| crystal | space group | system | method | remark | result | experimental value |
|---|---|---|---|---|---|---|
| GeBi<sub>2</sub>Sb<sub>2</sub>Te<sub>7</sub> | #156 | -2.4% (0001) biaxial strain | rev-vdW-DF2 | doubtful: the gap is so narrow that the bands may be inverted | mean electron mass 0.15 m_e | - |
| BaCaTi<sub>2</sub>O<sub>6</sub> | #225 | - | DFT-PBEsol | - | lattice constant a 7.841 Å; density 5.087 g/cm³; mean distance to the nearest neighbour 2.123 Å | - |
| B1 InN | - | - | MS2 | doubtful: so small a gap may close between the k-points | calculated band gap 0.03 eV | InN (P63mc): band gap 0.7 eV (300 K, direct) |
| Sr<sub>2</sub>TiMnO<sub>6</sub> | #123 | +2% [100] uniaxial strain, lateral dimensions fixed | DFT-PBEsol | not the ground state | largest spin moment on one atom 2.736 μB; energy relative to the unstrained cell 4.486 meV/atom; uniaxial stress, positive in tension 5.941 GPa | - |
| SrTiO<sub>3</sub> | #38 | - | MACE-MPA-0 (machine-learned potential) | - | volume 12.4 Å³/atom | SrTiO3 (Pm-3m): volume 11.91 Å³/atom (diffraction) |
| MoB | I41/amd | - | DFT (LDA) | - | density of states within about 0.2 eV of the Fermi level 0.335 states/eV per atom | - |
| WS<sub>2</sub> | - | sheet, biaxial strain ε<sub>∥</sub> = -2% | Stillinger-Weber (force field) | - | energy relative to the unstrained cell 11.54 meV/atom; mean in-plane stress, positive in tension -3.420 N/m | - |
| Ge<sub>5</sub>Si<sub>3</sub> | #156 | - | AM05 | - | calculated smallest direct gap 0.283 eV | - |
| SiC<sub>7</sub> | #215 | +2.4% (001) biaxial strain | GFN1-xTB (tight binding) | without LO-TO splitting | top optical phonon 1186 cm-1 | - |
| ZrSnS<sub>4</sub> | #164 | - | DFT-PBE | - | calculated band gap 0.79 eV | - |
| ZnCr<sub>2</sub>O<sub>4</sub> | #141 | +2.25% (001) biaxial strain | DFT-HSE06 | - | calculated band gap 4.26 eV | - |
| MnFeNi6 | P4/mmm | - | DFT-PBEsol | - | lattice constant a 4.946 Å; lattice constant c 3.506 Å; density 8.965 g/cm³; mean distance to the nearest neighbour 2.460 Å | - |
| ZrBeSi | P63/mmc | -1% biaxial strain in the (11-20) plane | DFT-PBEsol | - | lowest optical phonon at the zone centre (negative if imaginary) 190.3 cm⁻¹ | - |
| ScInAl<sub>2</sub>N<sub>4</sub> | #1 | ordered P1 structure with 67% unlike-atom pairs | MS2 | doubtful: it includes the strain energy of another functional's geometry | energy relative to the Pm order -7.496 meV/atom | - |
| HfTiZr<sub>2</sub>O<sub>8</sub> | #121 | -0.75% (110) biaxial strain | DFT-PBE | - | energy relative to the unstrained cell 0.629 meV/atom; mean in-plane stress, positive in tension -1.042 GPa | - |
| Hf3Zr3N4O6 | Cm | +1.5% shear strain between [001] and [100] | DFT-PBE | doubtful | hole mass (harmonic mean over directions) 1.492 m_e | - |
| RhCo | #166 | under uniaxial strain of -0.8% in the [0001] direction | DFT-PBEsol | - | volume 12.2 Å³/atom | - |
| TaWMo<sub>2</sub>P<sub>4</sub> | #25 | - | MACE-MPA-0 (machine-learned potential) | - | lowest optical phonon at the zone centre (negative if imaginary) 81.35 cm⁻¹ | - |
| VTe<sub>2</sub> | - | sheet | WC | - | spin polarisation near the Fermi level -20.23 % | - |
| BiSbSe3 | R3m | - | PET-MAD-S 1.6+D3(BJ) (machine-learned potential) | without LO-TO splitting | top optical phonon 202 cm-1 | - |
| CoGe<sub>2</sub> | #64 | - | DFT-PBEsol | - | lattice constant a 10.77 Å; lattice constant b 5.587 Å; lattice constant c 5.589 Å; density 8.067 g/cm³; mean distance to the nearest neighbour 2.441 Å; shortest distance from Co to its first shell of neighbours 2.437 Å | CoGe2 (face-centered orthorhombic): density 7.5 g/cm³ |
| Mg2Zn2SeTe3 | Fmm2 | - | DFT-PBEsol | - | volume 28.9 Å³/atom | - |
| NaCrN<sub>2</sub> | #122 | - | DFT-PBE | - | density of states within about 0.2 eV of the Fermi level 0.383 states/eV per atom; spin polarisation near the Fermi level 53.56 %; largest spin moment on one atom 1.054 μB | - |
| P<sub>4</sub>Te<sub>3</sub> | #166 | - | r2SCAN+rVV10 | - | density 5.352 g/cm³; mean distance to the nearest neighbour 2.653 Å; lattice constant a 3.817 Å; lattice constant c 37.37 Å; mean distance from the P site to its first shell of neighbours 2.669 Å | - |
| Pt4SSe4Te3 | Cm | +1.2% biaxial strain in the (001) plane | PBE+D3(BJ) | - | density of states within about 0.4 eV of the Fermi level 0.319 states/eV per atom; energy relative to the unstrained cell 2.546 meV/atom; mean in-plane stress, positive in tension 1.603 GPa | - |
| CoNi2Ag3 | Cm | - | vdW-DF-C09 | - | net moment 0.43 μB/atom | - |
| Co<sub>2</sub>NiAl<sub>6</sub> | #164 | - | PET-OMat-S (machine-learned potential) | - | elastic constant C44 43.45 GPa | - |
| ScVInC | #187 | - | PET-OMat-S (machine-learned potential) | - | volume 15.8 Å³/atom | - |
| FeCo7 | Cmm2 | +2% uniaxial strain along [010] | MACE-MPA-0 (machine-learned potential) | - | volume 11.2 Å³/atom | - |
| SrNi<sub>2</sub>Ag<sub>3</sub> | #191 | +1% (0001) biaxial strain | DFT-PBEsol | - | volume 18.2 Å³/atom | - |
| ScAsSe<sub>2</sub>Te | #160 | same cell size and shape as ScSbSe<sub>2</sub>Te | PBE+D3(BJ) | - | mean distance to the nearest neighbour 2.749 Å; mean distance from the As site to its 6 nearest neighbours 2.871 Å | - |
| Pb<sub>2</sub>GeSe<sub>3</sub> | #164 | +0.5% (10-10) biaxial strain | DFT-PBE | - | calculated band gap 0.00 eV | - |